Calculated properties

CuCrS$_{2}$ in P6$_{3}$mc, no. 186 / r²SCAN+rVV10 / site magnetic moment (max.) 2.79 Bohr magnetons / spontaneous magnetization 0.00 T / energy of the lowest non-ferromagnetic order relative to the ferromagnetic state -6 meV per magnetic atom [experimental value: CuCrS2 (R3m): ordered moment = 2.37 μB (for Cr, by neutron diffraction)]